Computed values

| compound | space group | case | theory | remark | highest phonon wavenumber at q = 0 (without LO–TO splitting) [cm-1] | measured |
|---|---|---|---|---|---|---|
| InB2N3 | P63/mcm | - | rev-vdW-DF2 | without LO-TO splitting | 1138 | - |
| CuPt-ordered As2GaIn | - | +3.6% biaxial strain in the (0001) plane | GGA-PBE | without LO-TO splitting | 236 | - |
| halite (ClNa) | - | - | PET-MAD-S 1.6 (machine-learned potential) | without LO-TO splitting | 173 | ClNa (Fm-3m): highest zone-centre phonon 164 cm⁻¹ (film, far-infrared transmission) |
| cubic NbO3Sr | - | -1% uniaxial strain along [110] | GGA-PBE | without LO-TO splitting | 591 | - |
| gallium tantalum carbide (GaTaC2) | P63mc | - | RPBE | without LO-TO splitting | 775 | - |
| Ga4SSe2Te | P3m1 | -2.4% biaxial strain in the (0001) plane | PBE+D3(BJ) | without LO-TO splitting | 325 | - |
| Al4As2PSb | I-42m | - | r²SCAN | without LO-TO splitting | 409 | - |
| Mo2S7SeW2 | Cm | - | PET-OMat-S+D3(BJ) (machine-learned potential) | without LO-TO splitting | 458 | - |
| Cd2HgSSe2 | I-4m2 | - | GGA-PBE | without LO-TO splitting | 237 | - |
| rutile MgF2 | P42/mnm | -2.4% biaxial strain in the (001) plane | GGA-PBEsol | without LO-TO splitting | 540 | unstrained MgF2 (rutile, P42/mnm): highest zone-centre phonon 511.2 cm⁻¹ (single crystal, 300 K, Raman spectroscopy) |
| AgOTeY | R3m | - | SevenNet-0 (machine-learned potential) | without LO-TO splitting | 217 | - |
| fluorite-type CoSi2 | Fm-3m | - | AM05 | without LO-TO splitting | 350 | - |
| ReO3-type AlF3 | - | +1.5% biaxial strain in the (111) plane | GGA-PBEsol | without LO-TO splitting | 640 | - |
| strontium calcium fluoride (Sr2CaF6) | Immm | at 5 GPa | GGA-PBEsol | without LO-TO splitting | 374 | - |
| WC-type NNb | - | +1.5% biaxial strain in the (0001) plane | GGA-PBEsol | without LO-TO splitting | 530 | - |
| magnesium iridium oxide (MgIr2O4) | Fd-3m | +2% biaxial strain in the (001) plane | GGA-PBEsol | without LO-TO splitting | 558 | - |
| BaSrZrPbO6 | F-43m | - | GGA-PBEsol | without LO-TO splitting | 772 | - |
| Al4AsP3 | P-43m | - | GFN1-xTB (tight binding) | without LO-TO splitting | 380 | - |
| AsGa5P4 | R3m | - | GFN1-xTB (tight binding) | without LO-TO splitting | 341 | - |
| CaSeTeZn | R3m | - | GGA-PBEsol | without LO-TO splitting | 203 | - |
| intermetallic Au2In | Amm2 | - | PET-OMat-S (machine-learned potential) | without LO-TO splitting | 150 | - |
| yttrium aluminum oxide (YAl3O6) | R3 | -3.6% uniaxial strain along [0001] | LDA | without LO-TO splitting | 782 | - |
| NbF5 | I4/m | - | PBE+D3(BJ) | without LO-TO splitting | 679 | - |
| cuprite Cu2O | - | +0.8% biaxial strain in the (001) plane | CHGNet 0.3.0 (machine-learned potential) | without LO-TO splitting | 528 | unstrained Cu2O (cuprite, Pn-3m): highest zone-centre phonon 605 cm⁻¹ (single crystal, infrared reflectance with Kramers-Kronig transformation) |